{"compound": "rs-AlN with 4.17 cation% Zn and 4.17 cation% Hf", "system": "stress-free, one quasi-random Al44Zn2Hf2N48 cell", "method": "LDA", "remark": "not checked against measurements", "lattice constant a [Å]": 4.054}
{"compound": "In2LiRu", "space_group": "Fm-3m", "method": "PBEsol", "lattice constant a [Å]": 6.426, "observed": "a = 6.439 Å (diffraction)"}
{"compound": "Hf/C co-substituted wurtzite Al0.67Sc0.33N (2.08% of cation sites Hf, 2.08% of anion sites C)", "system": "stress-free, one quasi-random Al31Sc16HfCN47 cell", "method": "r²SCAN", "remark": "not checked against measurements", "lattice constant a [Å]": 3.285, "lattice constant c [Å]": 4.991}
{"compound": "wurtzite Al0.67Sc0.33N with 8.33% Zn and 8.33% Ti on the cation sublattice", "system": "stress-free, one quasi-random Al24Sc16Ti4Zn4N48 cell", "method": "r²SCAN", "remark": "not checked against measurements", "lattice constant a [Å]": 3.305, "lattice constant c [Å]": 4.995}
{"compound": "HP-LaPtSn", "method": "r²SCAN", "lattice constant a [Å]": 7.692, "lattice constant c [Å]": 4.203, "observed": "a = 7.626, c = 4.186 Å (Guinier X-ray powder diffraction)"}
{"compound": "h-BN-like AlN with 33.3% In substitution on the cation sublattice, layers constrained to be planar", "system": "clamped to the wurtzite phase's (0001) plane at +1% biaxial strain, one quasi-random Al32In16N48 cell", "method": "PBEsol", "remark": "not checked against measurements", "lattice constant a [Å]": 3.279, "lattice constant c [Å]": 4.818}
{"compound": "Zr-doped rutile TiO2 (1 Zr replacing Ti in 8 formula units)", "system": "(001) film at +2% biaxial strain, space group C2, the ideal rutile cell's axes a ≤ b", "method": "r²SCAN+rVV10", "remark": "not checked against measurements", "lattice constant a [Å]": 4.718, "lattice constant b [Å]": 4.718, "lattice constant c [Å]": 2.961, "volume per formula unit [Å³]": 32.96, "largest deviation of a cell angle from 90° [degrees]": 0.7}
{"compound": "Al-doped rutile TiO2 with 2 Al replacing Ti and 1 O vacancy per 16 formula units", "system": "lowest arrangement found, (101) film at +1% biaxial strain, space group P1, the ideal rutile cell's axes", "method": "r²SCAN+rVV10", "remark": "not checked against measurements; the rutile cell can't hold a distortion that may lower it; for one orientation of the dopants", "lattice constant a [Å]": 4.593, "lattice constant b [Å]": 4.614, "lattice constant c [Å]": 2.934, "volume per formula unit [Å³]": 31.09, "largest deviation of a cell angle from 90° [degrees]": 1.1}
{"compound": "wurtzite AlN with Gd on 33.3% of the cation sites", "system": "(0001) film at -2% biaxial strain, one quasi-random Al32Gd16N48 cell", "method": "LDA", "remark": "not checked against measurements", "lattice constant a [Å]": 3.260, "lattice constant c [Å]": 5.288}
{"compound": "wurtzite GaN with Ca on 16.7% of the cation sites and Si on 16.7% of the cation sites", "system": "(0001) film at +2% biaxial strain, one quasi-random Ga32Ca8Si8N48 cell", "method": "PBEsol", "remark": "not checked against measurements", "lattice constant a [Å]": 3.302, "lattice constant c [Å]": 5.138}
{"compound": "Zr-doped CaTiO3 perovskite (1 Zr replacing Ti per 8 f.u.)", "system": "stress-free, space group P1, pseudocubic axes a ≤ b ≤ c", "method": "r²SCAN+rVV10", "remark": "not checked against measurements", "lattice constant a [Å]": 3.828, "lattice constant b [Å]": 3.840, "lattice constant c [Å]": 3.845, "volume per formula unit [Å³]": 56.50, "mean bond angle at the anions that join octahedra [degrees]": 152.7, "largest deviation of a cell angle from 90° [degrees]": 1.1}
{"compound": "h-BN-like ZnO with 50% Mg substitution on the cation sublattice, layers constrained to be planar", "system": "clamped to the wurtzite phase's (0001) plane at +2% biaxial strain, one quasi-random Zn24Mg24O48 cell", "method": "r²SCAN+rVV10", "remark": "not checked against measurements", "lattice constant a [Å]": 3.312, "lattice constant c [Å]": 4.476}
{"compound": "h-BN-like GaN with 41.7% Sc substitution on the cation sublattice, layers constrained to be planar", "system": "clamped to the wurtzite phase's (0001) plane at +3% biaxial strain, one quasi-random Ga28Sc20N48 cell", "method": "r²SCAN+rVV10", "remark": "not checked against measurements", "lattice constant a [Å]": 3.433, "lattice constant c [Å]": 4.597}
{"compound": "wurtzite GaN alloyed with Yb at 33.3% of the cation sites", "system": "stress-free, one quasi-random Ga32Yb16N48 cell", "method": "LDA", "remark": "not checked against measurements", "lattice constant a [Å]": 3.340, "lattice constant c [Å]": 5.219}
{"compound": "the 180° domain wall on (10-10) in wurtzite Al0.574Zn0.213Ti0.213N", "system": "the zigzag inversion boundary IDB*, one random arrangement of 216 sites", "method": "r²SCAN+rVV10", "lattice constant a (of a single domain) [Å]": 3.179, "lattice constant c (of a single domain) [Å]": 5.039}
{"compound": "polar orthorhombic (Pca21) ZrO2 with Ta on 6.25% of the cation sites and N on 3.12% of the anion sites", "system": "stress-free, one quasi-random Zr30Ta2O62N2 cell", "method": "HSE06", "remark": "not checked against measurements", "lattice constant a [Å]": 5.265, "lattice constant b [Å]": 5.046, "lattice constant c [Å]": 5.078}
{"compound": "wurtzite Al0.75Sc0.25N alloyed with Gd at 12.5% of the cation sites", "system": "stress-free, one quasi-random Al30Sc12Gd6N48 cell", "method": "PBEsol", "remark": "not checked against measurements", "lattice constant a [Å]": 3.328, "lattice constant c [Å]": 5.035}
{"compound": "Sc-alloyed layered hexagonal GaN (buckling fixed at zero) with an overall Sc cation fraction of 16.7% and layer-by-layer dopant filling of contiguous basal planes", "system": "stress-free, Ga40Sc8N48 cell", "method": "r²SCAN", "lattice constant a [Å]": 3.396, "lattice constant c [Å]": 4.580}
{"compound": "zinc blende GaN with Mg on 6.25% of the cation sites and compensating vacancies on 2.08% of the N sites", "system": "stress-free, one quasi-random Ga45Mg3N47 cell", "method": "r²SCAN", "remark": "not checked against measurements", "lattice constant a [Å]": 4.521}
{"compound": "wurtzite Al0.75Sc0.25N doped with Zn on 6.25% of cation sites and charge-compensated by vacancies on 2.08% of the N sites", "system": "stress-free, one quasi-random Al33Sc12Zn3N47 cell", "method": "LDA", "remark": "not checked against measurements", "lattice constant a [Å]": 3.215, "lattice constant c [Å]": 4.980}
{"compound": "wurtzite AlN with 8.33% Mg and 8.33% Ti on the cation sublattice", "system": "(0001) film at +2% biaxial strain, one quasi-random Al40Mg4Ti4N48 cell", "method": "r²SCAN", "remark": "not checked against measurements", "lattice constant a [Å]": 3.214, "lattice constant c [Å]": 4.910}
{"compound": "AlSiSr", "space_group": "P-6m2", "method": "RPBE", "lattice constant a [Å]": 4.298, "lattice constant c [Å]": 4.825}
{"compound": "h-BN-like AlN with 8.33% B substitution on the cation sublattice, layers constrained to be planar", "system": "clamped to the wurtzite phase's (0001) plane at +1% biaxial strain, one quasi-random Al44B4N48 cell", "method": "LDA", "remark": "not checked against measurements", "lattice constant a [Å]": 3.076, "lattice constant c [Å]": 4.440}
{"compound": "wurtzite Al0.83Sc0.17N alloyed with Lu at 8.33% of the cation sites", "system": "stress-free, one quasi-random Al36Sc8Lu4N48 cell", "method": "HSE06", "remark": "not checked against measurements", "lattice constant a [Å]": 3.239, "lattice constant c [Å]": 5.020}